Calculated properties

Compound & Space group & Case & experiment & Method & Result \\
\hline
LiInO2 & I41/amd & - & - & LDA & reciprocal of the direction-averaged inverse hole effective mass 0.995 m₀ \\
triclinic CdZnNbVO$_{7}$ & #1 & - & - & PBEsol & reciprocal of the direction-averaged inverse hole effective mass 2.426 m₀ \\
monoclinic YLuSi$_{2}$O$_{7}$ & #5 & under biaxial strain of -0.8% in the (001) plane & - & PBE & reciprocal of the direction-averaged inverse hole effective mass 2.721 m₀; strain energy 1.221 meV atom⁻¹; mean in-plane stress σ$_{∥}$ (positive = tensile) -1.683 GPa \\
chalcopyrite magnesium silicon nitride & - & - & MgSiN2 (Pna21): shear modulus = 113 GPa (powder), Young's modulus = 281 GPa (ceramic) & r²SCAN & reciprocal of the direction-averaged inverse hole effective mass 1.498 m₀; modulus of rigidity (Hill average) 106.9 GPa; Hill-averaged Young's modulus 269.6 GPa; C$_{11}$ 326.4 GPa; C$_{12}$ 97.53 GPa \\